First-principles data

When TaSi2 [P6_222] is calculated with RPBE on r2SCAN geometries, the formation energy is -0.44 eV/atom. When it is measured, the formation enthalpy is -119.3 kJ/mol (hexagonal).
When VCl2 [C2/m] is calculated with RPBE//rev-vdW-DF2 (remark: not checked against measurements; open d shells are described poorly without a U), the formation energy is -1.15 eV/atom. Experiment gives VCl2 (P-3m1) a formation enthalpy of -107 kcal/mol (298 K).
When Nb3Cl8 [P-3m1] is calculated with optB88-vdW//rev-vdW-DF2 (remark: not checked against measurements; open d shells are described poorly without a U), the formation energy is -1.57 eV/atom. In experiments on Nb3Cl8 (P-3m1), the formation enthalpy is -1610 kJ/mol (Nb3Cl8 type).
We ran rev-vdW-DF2 on beta-Si3N4 (remark: not checked against measurements; has imaginary modes) and found that its formation energy is -1.19 eV/atom. In experiments on it, the formation enthalpy is -828 kJ/mol (powder, 298.15 K, fluorine combustion calorimetry).
When beta-brass (ZnCu) [Pm-3m] is calculated with optB88-vdW//rev-vdW-DF2 (remark: not checked against measurements; has imaginary modes), the formation energy is -0.08 eV/atom. As measured, it has a formation enthalpy of -23.9 kJ/mol.
We ran r2SCAN+rVV10//rev-vdW-DF2 on tolbachite (CuCl2) [C2/m] (remark: not checked against measurements; open d shells are described poorly without a U) and found that its formation energy is -0.81 eV/atom. In the lab, it shows a formation enthalpy of -218 kJ/mol, or -0.753 eV/atom (298 K).
When MoOCl3 [P21/c] is calculated with RPBE//rev-vdW-DF2 (remark: not checked against measurements; has imaginary modes; open d shells are described poorly without a U), the formation energy (from solid Mo and O₂ gas and Cl₂ gas) is -1.11 eV/atom.
When RhF3 [R-3c] is calculated with r2SCAN+rVV10//rev-vdW-DF2 (remark: not checked against measurements), the formation energy is -1.84 eV/atom. Experimentally, it has a formation enthalpy of -143.6 kcal/mol, or -1.557 eV/atom (298 K).
We ran optB88-vdW//rev-vdW-DF2 on high-temperature V3O5 [C2/c] (remark: not checked against measurements; open d shells are described poorly without a U) and found that its formation energy is -2.58 eV/atom. When V3O5 (P2/c) is measured, the formation enthalpy is -1933 kJ/mol (298 K).
We ran rev-vdW-DF2 in VASP on D022 TiAl3 [I4/mmm] and found that its formation energy is -0.40 eV/atom. In experiments on it, the formation enthalpy is -142.3 kJ/mol (γ).
When Nb5P3 [Pnma] is calculated with r2SCAN+rVV10//rev-vdW-DF2 (remark: not checked against measurements), the formation energy (from solid Nb and black phosphorus) is -1.00 eV/atom.
We ran optB88-vdW//rev-vdW-DF2 on cubic Hf3N4 [I-43d] (remark: not checked against measurements) and found that its formation energy is -1.75 eV/atom.
We ran r2SCAN+rVV10//rev-vdW-DF2 on TiCl2 [R3m] (remark: not checked against measurements) and found that its formation energy is -1.87 eV/atom. In the lab, TiCl2 (P-3m1) shows a formation enthalpy of -123.5 kcal/mol (298 K).
We ran RPBE//rev-vdW-DF2 on triclinic WO3 [P-1] (remark: not checked against measurements; has imaginary modes) and found that its formation energy is -2.01 eV/atom. When it is measured, the formation enthalpy is -843 kJ/mol (triclinic).
We ran optB88-vdW//rev-vdW-DF2 on Al23V4 [P6_3/mmc] and found that its formation energy is -0.18 eV/atom.
When beta-PtO2 is calculated with optB88-vdW//rev-vdW-DF2 (remark: not checked against measurements), the formation energy is -0.68 eV/atom. As measured, PtO2 (phase not stated) has a formation enthalpy of -133.3 kJ/mol.